Simulation summary

At the PET-OMAD-S (machine-learned potential) level, La5Bi3 [P63/mcm] shows a volume of 33.2 Å³ per atom.

According to r2SCAN meta-GGA, ordered W0.5Mo0.5N [Pmm2] (+2% [100] uniaxial strain) has a longest distance from N to its first shell of neighbours of 2.224 Å and a mean transverse strain of -0.456 %.

At the DFT-LDA level, Hg3LiO2 [R-3m] shows a density of states within about 0.2 eV of the Fermi level of 0.205 states/eV per atom, an elastic constant C11 of 123.6 GPa, an elastic constant C12 of 131.6 GPa, an elastic constant C13 of 50.40 GPa, an elastic constant C33 of 88.27 GPa and an elastic constant C44 of 5.42 GPa.

According to DFT (PBEsol), chalcopyrite silver gallium sulfide (at 2 GPa) (remark: doubtful) has a static dielectric constant of 9.9. When AgGaS2 (chalcopyrite, I-42d) at ambient pressure is measured, the static permittivity is 8.37.

At the PBE0@PBE level, a sheet of HfZrS4 (-1.5% biaxial strain in its plane) shows a calculated band gap of 2.70 eV.

At the PET-OMat-S (machine-learned potential) level, IrCo [R-3m] (-2.4% biaxial strain in the (0001) plane) shows an energy relative to the unstrained cell of 24.35 meV/atom and a mean in-plane stress, positive in tension of -12.88 GPa.

At the DFT (PBEsol) level, cubic potassium antimonide [Fm-3m] (at 0.5 GPa) (remark: without LO-TO splitting) shows a highest zone-center phonon frequency of 122 cm⁻¹.

According to r2SCAN meta-GGA, GaAl2PAs2 [Cm] (-2.25% biaxial strain in the (001) plane, other dimensions held) has a mean electron effective mass of 0.33 electron masses.

According to DFT (PBE), Zr2LaKO6 [Pmma] (biaxial ε∥ = +0.75%, (001) plane) has a volume of 14.4 Å³ per atom.

At the DFT (PBEsol) level, Ag7Nb [Im-3m] shows a density of states within about 0.2 eV of the Fermi level of 1.653 states/eV per atom.

According to rSCAN, a 2D sheet of GaBiMnTe4 has a density of states within about 0.2 eV of the Fermi level of 0.296 states/eV per atom, a spin polarisation near the Fermi level of 15.14 % and a largest spin moment on one atom of 4.138 μB.

According to RPBE, ZnPtLi2 [P4/mmm] has a density of states within about 0.2 eV of the Fermi level of 0.354 states/eV per atom.

According to r2SCAN meta-GGA, RuFe2Ni [P4/mmm] (+2% uniaxial strain along [001]) has a calculated band gap of 0.00 eV.

At the PET-MAD-S 1.6 (machine-learned potential) level, BiAs (bismuth arsenide) [R3m] (remark: doubtful: it relaxed to a cell whose proportions differ from the given one's by over 8%) shows a formation energy of -0.02 eV per atom.

According to PBE+D3, GaP (gallium phosphide) (remark: doubtful: it includes the strain energy of another functional's geometry) has a formation energy of -0.45 eV per atom. When it is measured, the formation enthalpy is -24 kcal/mol (298 K).

According to DFT (PBEsol), rock-salt lead selenide has a volume of 28.3 Å³ per atom. Experiment gives it a volume of 28.71 Å³/atom (diffraction).

According to HSE06 hybrid DFT, Ge9SnSi2 [Cm] has a calculated smallest direct gap of 0.398 eV.

According to vdW-DF-cx, AuCaAs [P63/mmc] has a lowest optical phonon at the zone centre (negative if imaginary) of -49.90 cm⁻¹.

At the DFT (PBEsol) level, Ge7Se6Te [C2/m] shows a formation energy of -0.21 eV per atom.

At the AM05 level, Ge3N4 [P31c] (remark: doubtful) shows a hole mass (harmonic mean over directions) of 1.391 m_e.

According to PBE+U, NiSb2F12 (nickel(II) hexafluoroantimonate) [I-42d] has a largest spin moment on one atom of 1.870 μB.

At the PBE+U level, Ni4CrLi3O8 [C2/m] shows a lattice constant a of 10.15 Å, a lattice constant b of 5.895 Å, a lattice constant c of 5.900 Å and a β of the conventional cell of 125.4 °.

According to PBE+D3(BJ), Pb2SiGeN4 [P3m1] (biaxial ε∥ = +1%, (0001) plane) has a strain normal to the (0001) plane of -0.242 %.

At the PET-OMat-S (machine-learned potential) level, a sheet of Bi2Te2S (+3.6% uniaxial strain along a shortest lattice vector, other dimensions held) shows an energy relative to the unstrained cell of 7.402 meV/atom and a uniaxial stress, positive in tension of 1.983 N/m.

At the DFT (PBE) level, MnCuSb [I-4m2] (-1% [110] uniaxial strain) shows a density of states within about 0.4 eV of the Fermi level of 0.377 states/eV per atom, a largest spin moment on one atom of 3.940 μB, an energy relative to the unstrained cell of 0.274 meV/atom and a uniaxial stress, positive in tension of -0.503 GPa. In experiments on unstrained MnCuSb (cubic, F-43m), the ordered moment is 3.9 μB (for Mn, 4.2 K).

According to DFT (PBE), W3TlO9 [P6mm] (-3.6% biaxial strain in the (10-10) plane) (remark: doubtful) has an energy relative to the unstrained cell of 59.09 meV/atom.

According to GFN1-xTB (tight binding), ordered AlAs0.5P0.5 [P-4m2] (in the Ga2AsP lattice) (remark: without LO-TO splitting) has a highest zone-center phonon frequency of 333 cm⁻¹.

According to DFT-LDA, GaAlAsSb [Pmm2] (-2% biaxial strain in the (001) plane) has an energy relative to the unstrained cell of 6.703 meV/atom and a mean in-plane stress, positive in tension of -2.195 GPa.

According to DFT (PBEsol), LaPIn2O6 [P-3m1] has a mean electron effective mass of 1.41 electron masses.

According to PBE+U, TaBaO3 [Pm-3m] has a volume of 14.0 Å³ per atom.

At the DFT (PBE) level, Al2InSb3 [P3m1] (+1.5% [1-100] uniaxial strain) shows an energy relative to the unstrained cell of 1.497 meV/atom and a uniaxial stress, positive in tension of 0.997 GPa.

According to PET-OMAD-S (machine-learned potential), AlB2N2P [P3m1] has a volume of 9.4 Å³ per atom.